Computed values

HfSn2S6 (P-31m, No. 162)
functional: LAK
remark: doubtful: it includes the strain energy of another functional's geometry
ΔEf: -0.89 eV atom⁻¹

LaTaO4 (I4_1/a, No. 88), at 20 GPa
functional: DFT-PBEsol
computed energy band gap: 4.25 eV

C3H9ClPb (P2_1/m, No. 11), at 4 GPa
functional: r2SCAN+D3(BJ)
mean atomic volume: 9.1 A^3/atom

WTa2Mo2C5 (R3m)
functional: DFT-PBEsol
DOS within ~0.2 eV of EF: 0.473 states/eV per atom

BAl6P2As5 (Imm2, No. 44), (001) biaxial strain, ε = +0.5%
functional: hybrid DFT (HSE06)
computed minimum vertical band gap: 1.438 eV

RuAl2 (I4/mmm, No. 139), -2% uniaxial deformation along [110]
functional: DFT (r2SCAN)
spectral reflectance at 589 nm: 43.63 %
refractive index at 589 nm: 4.690
extinction coefficient at 589 nm: 0.949
refractive index at 193 nm: 2.288
extinction coefficient at 193 nm: 2.426

Ag2CdSiS2Se2 (C2, No. 5), (001) biaxial strain, ε = +1.6%
functional: DFT-PBEsol
harmonic average of the effective mass of holes over crystal directions: 1.010 m0
median optical excitation energy: 4.579 eV
strain energy per atom: 2.232 meV atom⁻¹
average in-plane normal stress (+ tensile, − compressive): 1.010 GPa

SrAgTeBr (P4/nmm)
functional: PET-OMat-S (machine-learned potential)
lowest Γ-point phonon frequency excluding acoustic modes (imaginary reported as negative): 25.05 1/cm

InGaAl8As4Sb6 (Pm)
functional: TPSS
median optical excitation energy: 3.807 eV

BaAg2GeSSe3 (Cm, No. 8)
functional: hybrid DFT (HSE06)
ΔEf: -0.86 eV atom⁻¹

Ga3AlP2SbAs (P1, No. 1)
functional: DFT-PBEsol
remark: doubtful: the gap is so narrow that the bands may be inverted
effective mass of electrons: 0.09 m0

HfZrB (P2/m, No. 10), (001) biaxial strain, ε = +1.6%
functional: MACE-MPA-0 (machine-learned potential)
mean atomic volume: 16.9 A^3/atom

BaOsFeO6 (P-31m, No. 162)
functional: PET-OMat-S (machine-learned potential)
transverse sound velocity vt of the polycrystalline aggregate: 2.098 km/s
θD^el: 282.1 K

W2Co3Cu (R-3m, No. 166)
functional: HSE12
mean atomic volume: 12.7 A^3/atom

SnGeSSe (P2_1/m, No. 11), (001) biaxial strain, ε = -2%
functional: r2SCAN+rVV10
lattice parameter along the a axis: 4.356 Å
b-axis length: 3.820 Å
c: 11.32 Å
volumetric mass density: 5.330 g/cc
mean nearest-neighbour distance: 2.517 Å
shortest Ge–neighbor distance in the first coordination shell: 2.435 Å

PbTe (P63/mmc), +2% uniaxial strain along [0001]
functional: PBEsol0
computed minimum vertical band gap: 1.143 eV
median optical excitation energy: 3.218 eV
expt.: unstrained PbTe (rocksalt, Fm-3m): smallest direct gap = 0.32 eV (300 K, direct)

NbFeBC (P4/nmm, No. 129)
functional: MS2
net magnetization: 0.44 Bohr magnetons per atom

FeO4 (I-42m, No. 121), constrained to the RuO4 lattice
functional: HSE06+D3
mean nearest-neighbour distance: 1.572 Å
mean distance d_avg of the 4 nearest atoms from the Fe site: 1.572 Å

Cu3CoPtNi (P4mm)
functional: AM05
mean atomic volume: 11.7 A^3/atom

PuAl3 (Pm-3m, No. 221)
functional: DFT-PBEsol
remark: not the ground state
ΔEf: -0.34 eV atom⁻¹
expt.: PuAl3 (9-layer polytype, R-3m): formation enthalpy = -180.7 kJ/mol (solution calorimetry)

litharge (PbO), -1% uniaxial deformation along [100]
functional: DFT (LDA)
remark: doubtful
harmonic average of the effective mass of holes over crystal directions: 2.043 m0

TiPt2S2Se4 (Cm, No. 8)
functional: PET-MAD-S 1.6+D3(BJ) (machine-learned potential)
mean atomic volume: 20.6 A^3/atom

MgGdPd4In2 (R-3m)
functional: DFT-PBEsol
mean atomic volume: 17.7 A^3/atom

CV2 (P-3m1, No. 164), (11-20) biaxial strain, ε = -2%
functional: DFT (r2SCAN)
lattice parameter along the a axis: 2.842 Å
c: 4.411 Å
volumetric mass density: 6.034 g/cc
mean nearest-neighbour distance: 1.985 Å
shortest C–neighbor distance in the first coordination shell: 1.985 Å
longest C bond length in the first coordination shell: 2.015 Å
expt.: unstrained CV2 (Mo2C type, P-3m1): a = 2.9, c = 4.587 Å, density = 5.75 g/cm³ (x-ray)